HSE predicts that rhombohedral B<sub>2</sub>NaO<sub>6</sub>Ta (space group R-3, No. 148) has a calculated E<sub>g</sub> of 5.70 eV. HSE gives tetragonal AsCsIn<sub>2</sub>S<sub>2</sub> (space group P-4m2, No. 115) a calculated E<sub>g</sub> of 1.64 eV. DFT-LDA gives rhombohedral O<sub>7</sub>Si<sub>2</sub>Tl<sub>6</sub> (space group R-3, No. 148) a calculated E<sub>g</sub> of 1.77 eV. As measured, ScS (Fm-3m) has a band gap of 0 eV (a metal, no gap). r²SCAN predicts that hexagonal scandium sulfide ScS (space group P-6m2, No. 187) has a calculated E<sub>g</sub> of 0.00 eV. As measured, AuI4O12Rb (C2) has a band gap of 2.5 eV. r²SCAN gives monoclinic AuI<sub>4</sub>O<sub>12</sub>Rb (space group C2, No. 5) a calculated E<sub>g</sub> of 2.64 eV. r2SCAN+rVV10 gives monoclinic lead vanadium oxide Pb<sub>2</sub>V<sub>2</sub>O<sub>7</sub> (space group P2<sub>1</sub>/c, No. 14) a calculated E<sub>g</sub> of 3.10 eV. r²SCAN predicts that monoclinic AsSbTa (space group C2/m, No. 12) has a calculated E<sub>g</sub> of 0.00 eV. DFT-LDA gives tetragonal lithium mercury chloride Li<sub>2</sub>HgCl<sub>4</sub> (space group I-42m, No. 121) a calculated E<sub>g</sub> of 2.75 eV. HSE predicts that monoclinic yttrium tungsten oxide Y<sub>2</sub>WO<sub>6</sub> (space group C2/c, No. 15) has a calculated E<sub>g</sub> of 4.01 eV. Measurements on Ag0.5In0.5ZnS2 (alloy) find an optical gap of 1.95 eV (solid solution of ZnS and AgInS2). GW (G0W0 from r2SCAN) predicts that orthorhombic silver zinc indium sulfide AgZn<sub>2</sub>InS<sub>4</sub> (space group Pmn2<sub>1</sub>, No. 31) has a calculated E<sub>g</sub> of 2.45 eV. HSE predicts that TeCl (space group R-3m) has a calculated E<sub>g</sub> of 1.38 eV. HSE predicts that orthorhombic GeSeTe<sub>3</sub>Zr (space group Pnma, No. 62) has a calculated E<sub>g</sub> of 1.06 eV. HSE predicts that trigonal Hf<sub>2</sub>N<sub>2</sub>Te (space group P-3m1, No. 164) has a calculated E<sub>g</sub> of 0.00 eV. HSE predicts that trigonal BeCFKO<sub>3</sub> (space group P3, No. 143) has a calculated E<sub>g</sub> of 7.35 eV. HSE gives tetragonal B<sub>2</sub>BaS<sub>4</sub> (space group P4/nbm, No. 125) a calculated E<sub>g</sub> of 3.40 eV. Measurements on CuGaS2 (I-42d) find a band gap of 2.43 eV (chalcopyrite). r²SCAN gives chalcopyrite CuGaS<sub>2</sub> a calculated E<sub>g</sub> of 1.23 eV. r²SCAN gives tetragonal calcium hydride CaH<sub>2</sub> (space group P4/nmm, No. 129) a calculated E<sub>g</sub> of 3.35 eV. HSE gives orthorhombic rubidium zinc chloride Rb<sub>2</sub>ZnCl<sub>4</sub> (space group Pnma, No. 62) a calculated E<sub>g</sub> of 5.98 eV. GW (G0W0 from r2SCAN) predicts that orthorhombic HgILuS (space group Pmmn, No. 59) (start: r²SCAN) has a calculated E<sub>g</sub> of 2.94 eV. GW (G0W0 from r2SCAN) gives orthorhombic MoPoTe (space group Pnma, No. 62) (start: r²SCAN) a calculated E<sub>g</sub> of 1.04 eV. r²SCAN gives tetragonal Al<sub>2</sub>P<sub>3</sub>Si<sub>5</sub> (space group I-4m2, No. 119) a calculated E<sub>g</sub> of 0.00 eV. Measurements on BaLa2Ti3O10 (C222) find a band gap of 3.33 eV (powder, diffuse reflectance). HSE gives orthorhombic barium lanthanum titanium oxide BaLa<sub>2</sub>Ti<sub>3</sub>O<sub>10</sub> (space group Cmcm, No. 63) a calculated E<sub>g</sub> of 3.61 eV. HSE gives CdBrCl (space group Pnma) a calculated E<sub>g</sub> of 3.76 eV. Experiment gives RuSbTe (P21/c) a band gap of 0.5 eV (thermal gap, from data above 500 K, resistivity vs temperature). HSE gives arsenopyrite-type RuSbTe (space group P21/c) a calculated E<sub>g</sub> of 1.51 eV. Measurements on CuCl (sphalerite, F-43m) find a band gap of 3.4 eV (4.2 K, direct). HSE gives CuCl (space group Fm-3m) a calculated E<sub>g</sub> of 2.39 eV. HSE gives Sc2CI2 (space group R-3m) a calculated E<sub>g</sub> of 0.78 eV. r²SCAN predicts that cubic calcium scandium osmium hydride CaScOsH<sub>6</sub> (space group F-43m, No. 216) has a calculated E<sub>g</sub> of 0.00 eV. r²SCAN predicts that Co2AsO6 (space group P312) has a calculated E<sub>g</sub> of 0.00 eV. HSE predicts that rhombohedral CaHN (space group R3m, No. 160) has a calculated E<sub>g</sub> of 3.07 eV. HSE gives tetragonal lead zinc fluoride Pb<sub>2</sub>ZnF<sub>6</sub> (space group I4/mmm, No. 139) a calculated E<sub>g</sub> of 5.59 eV. r2SCAN+rVV10 gives monoclinic As<sub>2</sub>N<sub>3</sub>O<sub>10</sub>Y<sub>5</sub> (space group C2/m, No. 12) a calculated E<sub>g</sub> of 4.08 eV. r2SCAN+rVV10 predicts that monoclinic GeRb<sub>2</sub>S<sub>3</sub> (space group C2/m, No. 12) has a calculated E<sub>g</sub> of 2.62 eV.